- rocksalt InN (Fm-3m, No. 225), uniaxially strained by +1.5% along [110]: MS-B86bl volume per atom 12.9 A^3/atom; vs expt.: unstrained InN (P63mc): volume = 15.39 Å³/atom (diffraction)
- orthorhombic Tl3H2F (Immm, No. 71), at a pressure of 1.5 GPa: DFT-r2SCAN (remark: doubtful: this method may have relaxed the cell to another structure than the given one) volume per atom 19.2 A^3/atom
- monoclinic LaY2Fe3Si6 (C2/m, No. 12): PET-OMat-S (machine-learned potential) volume per atom 17.0 A^3/atom
- rhombohedral ZnIn4As4S (R3m, No. 160): rev-vdW-DF2 volume per atom 27.9 A^3/atom
- rhombohedral Ag5In (R32, No. 155): PET-MAD-S 1.6 (machine-learned potential) volume per atom 18.1 A^3/atom
- chalcopyrite CuGaSe2: PET-OMat-S (machine-learned potential) volume per atom 22.6 A^3/atom; vs expt.: volume = 21.76 Å³/atom (293 K, diffraction)
- monoclinic Re3S5Te (Cm, No. 8): r2SCAN+D3(BJ) volume per atom 18.8 A^3/atom
- monoclinic ordered Zr0.5Ti0.5Te2 (P2/m, No. 10), at a pressure of 1.5 GPa: HSE06+D3(BJ) volume per atom 25.2 A^3/atom
- tetragonal TiAuSi2 (P4/mmm, No. 123): r2SCAN+SOC volume per atom 14.9 A^3/atom
- monoclinic Mg2AgZn2Hg (C2/m, No. 12), +1.5% isotropic strain within the (001) plane: BEEF-vdW volume per atom 19.9 A^3/atom
- AgCuAsO4 (I-4): DFT-r2SCAN volume per atom 13.5 A^3/atom
- hexagonal LuRu3B2 (P6/mmm, No. 191): GAM volume per atom 12.8 A^3/atom; vs expt.: volume = 12.88 Å³/atom (diffraction)